LaGaIn2O6 (space group R3, no. 146) / DFT-PBE / theoretical smallest direct gap: 2.068 eV
Cu2Se (space group R-3m), on the lattice of Cu2S / GLLB-SC / theoretical band gap: 2.10 eV; vs experiment: unstrained Cu2Se (phase not stated): band gap = 1.4 eV (300 K, indirect)
Ba2AsNbO6 (space group P4/mmm, no. 123) / DFT-PBE / theoretical band gap: 0.00 eV
PbCd2S3 (space group P1) / MACE-MPA-0 (machine-learned potential) (remark: doubtful: the cells may differ in a second way, such as a distortion that only some of them made, so their differences needn't come from the stated change) / energy relative to the Imm2 order: 0.338 meV/atom
SiIn (space group I-4m2, no. 119), pressurized to 1.5 GPa / PW91 / volume: 21.6 Å³/atom
ordered In1.5Al0.5O3 (space group R3, no. 146) / HSE06@PBE / theoretical smallest direct gap: 3.413 eV
TiWO5 (space group Amm2, no. 38) / DFT (LDA) / theoretical band gap: 0.00 eV
NbSi5C3Ge3 (space group P3m1, no. 156), +3.6% biaxial strain parallel to (0001) / DFT-PBE / theoretical band gap: 0.00 eV
Sr2BiNbO6 (space group P4/mmm) / DFT-r2SCAN / density of states within about 0.2 eV of the Fermi level: 0.125 states/eV per atom
Mn4CoP (space group P4/mcc, no. 124) / DFT-PBE (remark: doubtful) / density: 7.897 g/cm³
Al3B5Sb8 (space group P3m1, no. 156) / PET-OMAD-S (machine-learned potential) (remark: doubtful: it includes the strain energy of another functional's geometry) / formation energy: 0.42 eV/atom
tetragonal SrHfO3 (space group I4/mcm), -1.6% biaxial strain in the (001) plane / DFT-PBE (remark: doubtful) / hole mass (harmonic mean over directions): 2.507 m_e / energy relative to the unstrained cell: 7.044 meV/atom
fluorite-type Al2Cu (space group Fm-3m, no. 225), +0.5% biaxial strain parallel to (111) / DFT-PBE / volume: 16.3 Å³/atom; vs experiment: unstrained Al2Cu (I4/mcm): volume = 14.96 Å³/atom (diffraction)
PtSeS (space group P3m1, no. 156), +1.5% biaxial strain parallel to (0001) / rev-vdW-DF2 / volume: 19.4 Å³/atom
NdOCl (space group Cmme), +2% uniaxial strain along [100] / DFT-PBE / longest distance from O to its first shell of neighbours: 2.346 Å / mean transverse strain: -0.656 %
SnPtS4 (space group C2/m, no. 12), +2% equibiaxial strain in (100), other strain components zero / DFT (LDA) (remark: doubtful: the gap is so narrow that the bands may be inverted) / mean electron effective mass: 0.37 m_e